Calculated properties

When SrCa2Si in P4/mmm (fixed SrCa2Ga cell) is calculated with HSE12s, the calculated band-gap energy is 0.00 eV.

We ran PET-OMat-S+D3(BJ) (machine-learned potential) on ordered In0.5Ga0.5S in C2/c and found that its GH is 13.83 GPa, its VRH Young's modulus is 34.86 GPa, its highest phonon frequency at q = 0 for the cell used in the calculation is 371.6 cm-1, its νH is 0.260, its polycrystalline P-wave velocity is 3.091 km/s and its shear sound speed (polycrystalline) is 1.761 km/s.

We ran r2SCAN+rVV10 on Cu3AgIn2 in P1 and found that its formation energy from the elements is 0.02 eV atom⁻¹.

When La3AuN3 in P4/mmm is calculated with r²SCAN, the formation energy from the elements is -1.34 eV atom⁻¹.

When Na3H2F in P-3m1 is calculated with PET-MAD-S 1.6 (machine-learned potential) (remark: without LO-TO splitting), the top zone-centre optical mode is 916 cm-1.

We ran r²SCAN on CaAuO2 in C2/m and found that its effective mass of electrons is 0.39 m₀.

We ran WC on Sc2GeSe in P6_3/mmc (fixed Sc2GeTe cell) and found that its calculated band-gap energy is 0.00 eV.

When FePb2 in I4/mcm is calculated with PBEsol, the V/N is 21.3 A^3/atom.

We ran PBEsol on Sr2Au2PAs in P-6m2 and found that its C44 is 31.70 GPa, its νH is 0.264, its polycrystalline P-wave velocity is 3.843 km/s, its shear sound speed (polycrystalline) is 2.178 km/s and its Debye temperature from elastic constants is 252.6 K.

When Ti6ZnSb2 in P-62m is calculated with r²SCAN, the DOS within ~0.2 eV of EF is 0.684 states/eV per atom.

We ran HSE06 on MgAuPd2 in P4/mmm and found that its V/N is 15.9 A^3/atom.

When CrLi8 in I4/mmm is calculated with HSEsol, the V/N is 19.5 A^3/atom.

We ran r²SCAN on In2GaAl2As5 in I-4m2 (remark: without LO-TO splitting) and found that its top zone-centre optical mode is 374 cm-1.

We ran r²SCAN on ordered Sn0.4Si0.3Ge0.3 in Cm and found that its ρ_calc is 4.902 g/cc, its nearest-neighbor distance averaged over all atoms is 2.497 Å, its lattice parameter a is 21.71 Å, its cell parameter along the b axis is 4.213 Å, its unit-cell edge length c is 5.979 Å and its conventional unit-cell parameter β is 105.7 °.

We ran LDA on Ta5V in Cmmm ((010) in-plane biaxial strain of +2.25%) and found that its DOS within ~0.2 eV of EF is 1.534 states/eV per atom.

We ran PBEsol on brownmillerite Sr2In2O5 in Ima2 ((100) in-plane biaxial strain of +2.4%) (remark: without LO-TO splitting) and found that its top zone-centre optical mode is 615 cm-1.

When LuAuOS in Cmme is calculated with RS-DDH, the calculated band-gap energy is 0.97 eV.

We ran r2SCAN0 on NaCdPO4 (sodium cadmium phosphate) in I-4 and found that its calculated band-gap energy is 5.98 eV.

We ran PBEsol on Pd2GaSi in P4/mmm and found that its Debye temperature from elastic constants is 264.0 K.

When Cd3Zn3SeTe5 in P3m1 (pressurized to 0.5 GPa) is calculated with HSE06, the ΔV/V0 is -1.117 %.

We ran GW (G₀W₀@r2SCAN) on CdZnSSe in P-4m2 and found that its calculated band-gap energy is 2.19 eV. As measured, Cd0.5Zn0.5S0.5Se0.5 (wurtzite, P63mc) has a band gap of 2.45 eV (film, 300 K, optical transmission).

We ran BEEF-vdW on Mg2CoO3 in P-3m1 and found that its magnetic moment is 0.50 μB per atom.

We ran EAM (force field) on Au4Al3 in I4/mmm (shear strain of +5.4% between the [110] and [001] directions) (remark: doubtful: it relaxed to a cell whose proportions differ from the given one's by over 8%; without LO-TO splitting) and found that its top zone-centre optical mode is 232 cm-1.

We ran r²SCAN on Co4Ga3Ge in P4/mmm (remark: without LO-TO splitting) and found that its top zone-centre optical mode is 252 cm-1.